At the r2SCAN level, cubic IrCr4W [F-43m, no. 216] shows a volume per atom of 12.5 Å^3/atom. At the r2SCAN+rVV10 level, NaOH·4H2O [C2] shows a volume per atom of 8.5 Å^3/atom. According to r2SCAN, orthorhombic Sn7Co2Sc3 [Cmmm, no. 65] has a volume per atom of 21.7 Å^3/atom. According to r2SCAN, orthorhombic ZnTi2Ge3 [Amm2, no. 38] has a volume per atom of 15.7 Å^3/atom. According to r2SCAN, CaAlGe [P-6m2] has a volume per atom of 22.7 Å^3/atom. Experimentally, C16H20N2O8 (P-1) has a volume of 8.92 Å³/atom (293 K, diffraction). According to r2SCAN+rVV10, triclinic C16H20N2O8 [P-1, no. 2] has a volume per atom of 8.4 Å^3/atom. Experiment gives C2H5K2NO5S2 (P21/c) a volume of 12.97 Å³/atom (293 K, diffraction). According to r2SCAN+rVV10, C2H5K2NO5S2 [P21/c] has a volume per atom of 12.2 Å^3/atom. At the r2SCAN level, triclinic Hg2KF8 [P-1, no. 2] shows a volume per atom of 15.1 Å^3/atom. At the r2SCAN level, orthorhombic CuFeY2 [Amm2, no. 38] shows a volume per atom of 21.8 Å^3/atom. At the r2SCAN level, Rh6Zn5Si [Immm] shows a volume per atom of 13.1 Å^3/atom. According to r2SCAN, hexagonal AuCs3F8 [P63mc, no. 186] has a volume per atom of 21.2 Å^3/atom. At the r2SCAN+rVV10 level, monoclinic HfPuK2Te4 [P2/m, no. 10] shows a volume per atom of 33.6 Å^3/atom.